Calculated properties

## Mo2Ru3Ni3 (space group P-6m2)
DFT-PBEsol results
DOS within ~0.2 eV of E$_F$: 0.794 states/eV per atom

## rhombohedral Sb$_2$Te$_3$
HSE06+D3 results
a-axis length: 4.262 Å
lattice constant c: 30.62 Å
mass density: 6.478 g cm⁻³
average distance from each atom to its closest neighbor: 3.015 Å
shortest Te–neighbor distance in the first coordination shell: 2.981 Å
longest center-to-vertex distance in the Te coordination polyhedron: 3.148 Å
observed: a = 4.265, c = 30.444 Å (powder X-ray diffraction), density 6.5 g/cm³ (rhombohedral)

## Ag$_2$Se$_3$Si (space group Cc)
PBEsol+D3(BJ) results
remark: doubtful: it includes the strain energy of another functional's geometry
ΔE$_f$: -0.13 eV atom⁻¹

## Cs4Rb2SbP (space group P-6m2)
PBEsol+D3(BJ) results
atomic volume: 42.9 Å³/atom

## S$_4$SeTeZr$_3$, 2D slab
DFT-r2SCAN results
CBM depth below vacuum: 5.11 eV

## Al$_2$BiO$_8$Sb (space group Immm)
MACE-MPA-0 (machine-learned potential) results
ΔE$_f$: -2.04 eV atom⁻¹

## AgAlMgSe$_3$ (space group Cm), 57% unlike-species pairs, Cm ordering
r2SCAN+rVV10 results
remark: doubtful: it includes the strain energy of another functional's geometry
ΔE$_f$: -0.87 eV atom⁻¹

## ordered InP$_{0.2}$Sb$_{0.8}$ (space group R3m)
DFT-r2SCAN results
calculated electronic band gap: 0.00 eV

## ZnAl2O4 spinel (space group Fd-3m)
DFT-r2SCAN results
calculated electronic band gap: 4.78 eV

## Ni$_4$Si$_4$VZr$_2$ (space group Imm2)
DFT-r2SCAN results
atomic volume: 13.5 Å³/atom

## Zr5Bi4 (space group P63/mcm)
PET-MAD-S 1.6 (machine-learned potential) results
elastic constant C$_{44}$: 33.41 GPa
Poisson's ratio (Voigt–Reuss–Hill average): 0.314
polycrystalline longitudinal sound velocity: 3.831 km/s
transverse elastic wave velocity in the polycrystal: 1.993 km/s
Debye temperature from elastic constants: 230.5 K

## Na2TlSbO4 (space group I-42m)
DFT-HSE06 results
ΔE$_f$: -1.39 eV atom⁻¹